First-principles data

At the rev-vdW-DF2 level, TiSi4C5 (space group Cm, No. 8) shows a calculated widest gap near the Fermi level of 1.384 eV and a calculated gap between filled and empty levels of 1.384 eV.
At the HISS level, W_Mo in monoclinic HfMo2O8 (space group C2/c, No. 15) (substituted fraction x = 1/8) shows a calculated widest gap near the Fermi level of 5.208 eV and a calculated gap between filled and empty levels of 5.208 eV.
According to HSE, neutral Va_Cu in CuGaW2O8 (space group C2/c, No. 15) (supercell of 48 atoms) has a calculated widest gap near the Fermi level of 1.272 eV, a calculated gap between filled and empty levels of 0.346 eV, a net spin moment of the cell of 1 μB and a largest spin moment on one atom of 0.751 μB.
According to vdW-DF-cx, N_P in KGaPH (space group P3m1, No. 156) (substituted fraction x = 1/9) has a calculated widest gap near the Fermi level of 1.342 eV and a calculated gap between filled and empty levels of 1.342 eV.
At the LDA level, Mo6S7Br (space group R-3) (far pair) shows a calculated widest gap near the Fermi level of 0.713 eV and a calculated gap between filled and empty levels of 0.000 eV.
According to CAM-B3LYP, MgBeSi2As4 (space group I-4, No. 82) has a calculated widest gap near the Fermi level of 4.485 eV and a calculated gap between filled and empty levels of 4.485 eV.
According to HSE, Pd_Ca in K2NiF4-type Ca2SiO4 (x_Pd = 10%) has a calculated widest gap near the Fermi level of 2.925 eV, a calculated gap between filled and empty levels of 2.650 eV, a net spin moment of the cell of 2 μB and a largest spin moment on one atom of 1.384 μB.
At the PBE0 level, Cd substituting for Hg (site 2 of 2) in Hg2Zn3Se4Te (space group Cm) (1 in 6) shows a calculated widest gap near the Fermi level of 1.480 eV and a calculated gap between filled and empty levels of 1.480 eV.
According to HSE, neutral Va_Zn in Zn2TiO4 (space group Fd-3m, No. 227) (supercell of 28 atoms) has a calculated widest gap near the Fermi level of 4.472 eV, a calculated gap between filled and empty levels of 0.000 eV, a net spin moment of the cell of 2 μB and a largest spin moment on one atom of 0.208 μB. In the lab, undoped Zn2TiO4 (cubic inverse spinel, Fd-3m) shows an optical gap of 3.56 eV (direct Tauc plot, phase assigned within multiphase powder, diffuse reflectance Tauc plot).
At the HISS level, P_O (4-fold site) in MgCuVO4 (space group Cmcm, No. 63) (substituted fraction x = 1/16) shows a calculated widest gap near the Fermi level of 1.484 eV, a calculated gap between filled and empty levels of 1.484 eV, a net spin moment of the cell of 1 μB and a largest spin moment on one atom of 0.255 μB.
According to vdW-DF2, neutral Cd_S in CdHg2STe2 (space group C2, No. 5) (supercell of 24 atoms) has a calculated widest gap near the Fermi level of 0.453 eV and a calculated gap between filled and empty levels of 0.453 eV.
At the HSE level, Se_Te (site 2 of 8) in ordered Mg0.125Cd0.875Te (space group R3m, No. 160) (substituted fraction x = 1/24) shows a calculated widest gap near the Fermi level of 1.583 eV and a calculated gap between filled and empty levels of 1.583 eV.
At the HSE level, neutral Va_F in FrOsF6 (space group R-3, No. 148) (supercell of 24 atoms) shows a calculated widest gap near the Fermi level of 2.501 eV, a calculated gap between filled and empty levels of 2.501 eV, a net spin moment of the cell of 10 μB and a largest spin moment on one atom of 2.189 μB.
According to HSE, AgAlS2 (space group P3m1, No. 156) has a calculated widest gap near the Fermi level of 2.841 eV and a calculated gap between filled and empty levels of 2.841 eV. In the lab, AgAlS2 (I-42d) shows a band gap of 3.19 eV (single crystal, 300 K, thermoreflectance).
According to HSE, a neutral Co-on-Br antisite in H4CoO2Br2 (space group C2/m) (27-atom cell) (remark: doubtful) has a calculated widest gap near the Fermi level of 2.160 eV.
At the GGA-PBEsol level, Zn_Ag in LiAgAl2Se4 (space group I-4, No. 82) (substituted fraction x = 1/4) shows a calculated widest gap near the Fermi level of 1.727 eV and a calculated gap between filled and empty levels of 0.000 eV.
At the PBEsol0 level, pyrite-type SnO2 shows a calculated widest gap near the Fermi level of 3.183 eV and a calculated gap between filled and empty levels of 3.183 eV. Experimentally, SnO2 (tetragonal, P42/mnm) has a band gap of 3.6 eV.
At the RS-DDH level, neutral Va_O (site 4 of 6) in LaTa3O9 (space group Pnma, No. 62) (supercell of 52 atoms) shows a calculated widest gap near the Fermi level of 3.104 eV and a calculated gap between filled and empty levels of 1.256 eV. Experiment gives undoped LaTa3O9 (perovskite) a band gap of 3.87 eV.
At the SCAN+rVV10 level, a sheet of N2S3Cl2 shows a calculated widest gap near the Fermi level of 1.828 eV and a calculated gap between filled and empty levels of 1.828 eV.
According to evGW@r²SCAN, SrH2O2 (space group Pnma, No. 62) has a calculated widest gap near the Fermi level of 7.457 eV and a calculated gap between filled and empty levels of 7.457 eV.
According to r²SCAN, neutral H_i in CaRuO4 (space group I41/amd, No. 141) (supercell of 48 atoms) has a calculated widest gap near the Fermi level of 0.785 eV and a calculated gap between filled and empty levels of 0.785 eV.
According to HSE, Cr2Si2O7 (space group C2/m) (remark: not the ground state) has a calculated widest gap near the Fermi level of 4.092 eV, a calculated gap between filled and empty levels of 4.092 eV and a largest spin moment on one atom of 2.632 μB.
At the HSE level, Ni_Ag in AgTaCl6 (space group R-3, No. 148) (substituted fraction x = 1/4) shows a calculated widest gap near the Fermi level of 2.822 eV, a calculated gap between filled and empty levels of 0.000 eV, a net spin moment of the cell of 1 μB and a largest spin moment on one atom of 1.630 μB.
According to DD-PBE0, HfTiSnS6 (space group R3, No. 146) has a calculated widest gap near the Fermi level of 0.965 eV and a calculated gap between filled and empty levels of 0.965 eV.
According to r²SCAN, Cl_S (site 2 of 2) in ordered CdS0.75Se0.25 (space group C2/m, No. 12) (substituted fraction x = 1/12) has a calculated widest gap near the Fermi level of 0.413 eV and a calculated gap between filled and empty levels of 0.000 eV.
At the HSE06+D3(BJ) level, Sb2Se2Te (space group R-3m, No. 166) shows a calculated widest gap near the Fermi level of 0.761 eV and a calculated gap between filled and empty levels of 0.761 eV.
At the HSE level, a neutral Cd-on-Zn antisite (site 5 of 5) in Cd3Zn5Te8 (space group R3m) (48-atom cell) shows a calculated widest gap near the Fermi level of 1.659 eV and a calculated gap between filled and empty levels of 1.659 eV.
According to SOGGA, Mg_Ga in a sheet of ordered In0.5Ga0.5S0.5Se0.5 (substituted fraction x = 1/9) (remark: doubtful) has a calculated widest gap near the Fermi level of 0.677 eV.
According to HSE, Pb substituting for Hf in HfSiO4 (space group I41/amd) (1 in 6) has a calculated widest gap near the Fermi level of 3.441 eV and a calculated gap between filled and empty levels of 3.441 eV. Experiment gives undoped HfSiO4 (amorphous) a band gap of 6.0 eV.
At the GGA-PBEsol level, Ga2AlP2As (space group P3m1, No. 156) shows a calculated widest gap near the Fermi level of 1.208 eV and a calculated gap between filled and empty levels of 1.208 eV.
At the HSE level, Zn substituting for B in h-BN (space group P63/mmc) (1 in 24) shows a calculated widest gap near the Fermi level of 3.886 eV, a calculated gap between filled and empty levels of 0.000 eV, a net spin moment of the cell of 1 μB and a largest spin moment on one atom of 0.197 μB. Measurements on undoped BN (hexagonal, P63/mmc) find a band gap of 6.4 eV (approximate).
According to r²SCAN, F substituting for O (next to 3 Bi) in MgBi4O8 (space group P-1) (12.5% F) has a calculated widest gap near the Fermi level of 2.382 eV and a calculated gap between filled and empty levels of 0.000 eV.